Simulation summary

When ordered Sn₀.₂₅Si₀.₂₅Ge₀.₅ (space group R3m) (+3% biaxial strain in the (0001) plane, other dimensions held) is calculated with GAM, the N(E) within ~0.2 eV of EF is 0.070 states/eV per atom, the strain energy is 17.09 meV per atom and the mean biaxial stress (tension positive) is 3.448 GPa.

When Al4RhNi (space group I4/mmm) (on the lattice of Mg4RhNi) is calculated with PBEsol, the N(E) within ~0.2 eV of EF is 0.455 states/eV per atom, the intraband plasma frequency ωp (isotropic average) is 5.549 eV, the unscreened plasma energy in the basal plane is 6.180 eV, the intraband plasma energy for polarisation parallel to the c axis is 3.997 eV, the ⟨ρλ⟩ (orientational average) is 11.97 10⁻¹⁶ Ω m² and the ρλ figure of merit for basal-plane transport is 9.446 10⁻¹⁶ Ω m².

We ran r2SCAN on Ta₃Au (space group Cmmm) and found that its N(E) within ~0.2 eV of EF is 0.745 states/eV per atom, its Fermi-surface average of vF is 4.190 10⁵ m/s, its intraband plasma frequency ωp (isotropic average) is 5.471 eV and its ⟨ρλ⟩ (orientational average) is 9.404 10⁻¹⁶ Ω m².

When Al₃BN₂As₂ (space group P3m1) is calculated with rMS-RPBEl, the N(E) within ~0.2 eV of EF is 0.094 states/eV per atom.

When LiNaHgF₆ (space group P312) is calculated with PBEsol, the N(E) within ~0.2 eV of EF is 0.932 states/eV per atom.

When VPt₃ (space group Pm-3m) is calculated with PBEsol, the N(E) within ~0.2 eV of EF is 1.073 states/eV per atom, the Fermi-surface average of vF is 2.664 10⁵ m/s, the spin polarization around the Fermi energy is 72.83 % and the maximum local spin moment is 1.415 μB. Measurements on VPt3 (phase not stated) find an ordered moment of 1 μB (for V, 1.7 K, atomically ordered).

When Zn2Sn (space group Fm-3m) is calculated with r2SCAN, the N(E) within ~0.2 eV of EF is 0.240 states/eV per atom and the Fermi-surface average of vF is 11.77 10⁵ m/s.

We ran HSE06 on NbMoPtAl₅ (space group Pmm2) and found that its N(E) within ~0.2 eV of EF is 0.313 states/eV per atom.

When Cu2Ga2Ge (space group P-3m1) (on the lattice of Rh2Ga2Ge) is calculated with HISS, the N(E) within ~0.2 eV of EF is 0.264 states/eV per atom.

When D019 Fe3Sn (space group P63/mmc) (+1% uniaxial strain along [1-100]) is calculated with AM05, the N(E) within ~0.2 eV of EF is 0.673 states/eV per atom, the spin polarization around the Fermi energy is -11.44 %, the maximum local spin moment is 2.220 μB, the strain energy is 0.612 meV per atom and the uniaxial stress σ (positive in tension) is 1.465 GPa. Experiment gives unstrained Fe3Sn (P63/mmc) an ordered moment of 2.2 μB (for Fe, saturation magnetisation).

When TiMnRhPb (space group F-43m) is calculated with LDA, the N(E) within ~0.2 eV of EF is 0.479 states/eV per atom and the Fermi-surface average of vF is 1.521 10⁵ m/s.

We ran HSE06 on In₃BN₂P₂ (space group P3m1) and found that its N(E) within ~0.2 eV of EF is 0.062 states/eV per atom.

When Mn₂Pt₃ (space group I4/mmm) is calculated with OFR2 (remark: not the ground state), the N(E) within ~0.2 eV of EF is 0.599 states/eV per atom, the spin polarization around the Fermi energy is 31.16 % and the maximum local spin moment is 3.848 μB.

We ran rVV10 on ordered AuBr₁.₅Cl₀.₅ (space group Pm) (at 8 GPa) and found that its N(E) within ~0.2 eV of EF is 0.497 states/eV per atom.

We ran PBEsol on rutile-type IrO₂ (+2% uniaxial strain along [100], other dimensions held) and found that its N(E) within ~0.2 eV of EF is 0.492 states/eV per atom, its intraband plasma frequency ωp (isotropic average) is 3.875 eV, its ⟨ρλ⟩ (orientational average) is 11.98 10⁻¹⁶ Ω m², its strain energy is 4.356 meV per atom and its uniaxial stress σ (positive in tension) is 6.510 GPa.

We ran LDA on Hf₂SSe₂Te (space group P3m1) and found that its N(E) within ~0.2 eV of EF is 0.218 states/eV per atom.